Crystal; Symmetry; Case; Functional; Volume per atom [Å3/atom]; expt.
Nb5C2N3; Immm; -; GGA-PBE; 11; -
Hf5NbN6; P-3m1; -; GGA-PBE; 12; -
LaY2NbO7; Cmcm; -; GGA-PBE; 14; -
In3P2As; Imm2; -; r2SCAN meta-GGA; 27; -
Sn2CO2; I-4m2; under 6 GPa; GGA-PBEsol; 13; -
RuCo2NiSi8; R3m; -; GGA-PBE; 13; -
MgIr2Ge; Fm-3m; -; PET-OMat-S (machine-learned potential); 15; -
hcp Mo; -; under 6 GPa; r2SCAN meta-GGA; 16; Mo (Im-3m) at ambient pressure: volume = 15.57 Å³/atom (diffraction)